DFT results

MS1 run on TiNiSi-type MnCoSi, biaxially strained by +3% in the (001) plane, cell otherwise fixed finished: net moment = 1.31 μB per atom
HSE06 run on SrRuTeO6 in P-31c finished: net moment = 0.22 μB per atom
r2SCAN run on tetragonal Ti2Co4CuRh in P4/mmm, no. 123, at 10 GPa (remark: doubtful) finished: net moment = 0.46 μB per atom
BEEF-vdW run on alpha-oxygen in C2/m, no. 12, +1% uniaxial deformation along [010] (remark: doubtful: a reported test of magnetic order or of stability may not show what is said of it) finished: net moment = 1.00 μB per atom
PBEsol run on hexagonal manganese(II) carbodiimide in P63/mmc, no. 194 (remark: not the ground state) finished: net moment = 1.23 μB per atom
PBEsol run on tetragonal La2Fe2O3S2 in I4/mmm, no. 139 (remark: doubtful: two programs disagree under PBEsol) finished: net moment = 0.84 μB per atom
HSE06 run on tetragonal Ti4CrMoCo2 in P4/mmm, no. 123 finished: net moment = 0.53 μB per atom
r2SCAN run on BaLaFeBiO6 in Cm finished: net moment = 0.41 μB per atom
PBEsol run on trigonal BaRhSO6 in P312, no. 149, [0001], [11-20] shear strain component = +0.75% finished: net moment = 0.11 μB per atom
HSE06 run on monoclinic Mn4Hg2SeTe5 in Cm, no. 8, fixed Cd4Hg2SeTe5 cell finished: net moment = 1.67 μB per atom
r2SCAN run on tetragonal MgMnPd6 in I4mm, no. 107 finished: net moment = 0.66 μB per atom
PBEsol run on tetragonal ScTi4In5 in P4/mmm, no. 123 finished: net moment = 0.05 μB per atom
r2SCAN run on tetragonal URh2Si2 in I4/mmm, no. 139 finished: net moment = 0.00 μB per atom
r2SCAN+rVV10 run on tetragonal LaMnAl6 in P4/mmm, no. 123, ferromagnetic (100) sheets with alternating magnetization finished: net moment = 0.00 μB per atom
PBEsol run on rhombohedral Na2HgMnCl6 in R3, no. 146, FM finished: net moment = 0.50 μB per atom
HSE06+D3(BJ) run on monoclinic MnO4 in P2/m, no. 10, ferromagnetic (010) sheets with alternating magnetization finished: net moment = 0.20 μB per atom
v2-sregTM run on tetragonal MnPd2Al in I4/mmm, no. 139, fixed MnPd2Ga cell finished: net moment = 1.02 μB per atom
PBEsol run on rhombohedral CaBi3Fe3TiO12 in R3, no. 146 finished: net moment = 0.55 μB per atom
vdW-DF2 run on monoclinic Mg2MnIBr5 in Cm, no. 8, ferromagnetic (001) sheets with alternating magnetization finished: net moment = 0.00 μB per atom
r2SCAN run on Fe4PdMn4 in I4/mmm finished: net moment = 3.02 μB per atom
PBEsol run on triclinic Pd8Ni3Pt in P1, no. 1, +0.8% uniaxial deformation along [100] finished: net moment = 0.45 μB per atom
HISS run on rhombohedral neptunyl difluoride in R-3m, no. 166, ε = +3% along [11-20], all other strain components zero finished: net moment = 0.20 μB per atom
MVS run on orthorhombic Cr3Pt13 in Amm2, no. 38 (remark: not the ground state) finished: net moment = 0.61 μB per atom
PBEsol+SOC run on C12H11Cl3CoN6 in P-1, at 2 GPa finished: net moment = 0.09 μB per atom
r2SCAN run on Co5Ni in Cmmm, +1.6% uniaxial strain along [100], other dimensions held finished: net moment = 1.68 μB per atom
OFR2 run on L10 iron platinum in P4/mmm, no. 123, at 2 GPa finished: net moment = 1.63 μB per atom [measured: FePt (P4/mmm) at ambient pressure: net moment = 1.7 μB/atom]
PBEsol+SOC run on tetragonal Ta2MnFeIr2Al2 in P-4m2, no. 115 finished: net moment = 0.12 μB per atom
LDA run on orthorhombic U2TlSe6 in Immm, no. 71, biaxially strained by +3.6% in the (001) plane, cell otherwise fixed (remark: doubtful: the k-mesh, or the interpolation on it, may be too coarse) finished: net moment = 0.39 μB per atom
WC run on trigonal Mn3Fe2Pd in P3m1, no. 156 (remark: not the ground state) finished: net moment = 2.66 μB per atom
r2SCANh run on monoclinic MnGeCl4 in C2/m, no. 12 finished: net moment = 0.83 μB per atom
optB88-vdW run on monoclinic FeIrZn4 in C2/m, no. 12 finished: net moment = 0.00 μB per atom
r2SCAN+D3(BJ) run on monoclinic V3SSe5 in Cm, no. 8, fixed Mo3SSe5 cell finished: net moment = 0.33 μB per atom